Formula  Space group  Case  Method  Volume [Å3/atom]  experimental value
zinc-blende InP  F-43m  +2% biaxial strain in the (001) plane  SCAN  25.9  unstrained InP (F-43m): volume = 25.27 Å³/atom (diffraction)
NaO4I  I41/a  +1.2% uniaxial strain along [110]  LDA  12.9  unstrained NaO4I (I41/a): volume = 14.18 Å³/atom (diffraction)
ordered Sn0.125Ge0.25Si0.625  No. 156  -  PBEsol  22.2  -
InNbO4  Cmmm  -  PBEsol  12.3  InNbO4 (P2/c): volume = 11.96 Å³/atom (diffraction)
Sr2ZrSnO6  No. 123  -  AM05  13.8  -
Cu2Se  Pn-3m  -  r2SCAN  23.2  Cu2Se (F-43m): volume = 16.60 Å³/atom (diffraction)
In4GaAlSb6  No. 156  -  PET-MAD-S 1.6 (machine-learned potential)  33.0  -
WHf2SiO8  No. 6  under 1.5 GPa  PBEsol  10.9  -
Ta2NbVO10  Pm  -  SevenNet-l3i5 (machine-learned potential)  13.9  -
RuO4  C2/c  at 2 GPa  rev-vdW-DF2  13.7  -
orthorhombic TiNiSi  Pnma  -1.5% biaxial strain in the (010) plane  r2SCAN  12.8  unstrained TiNiSi (Pnma): volume = 13.19 Å³/atom (diffraction)
GeC5  No. 156  (0001) biaxial strain, ε = -1.2%  r2SCAN  7.6  -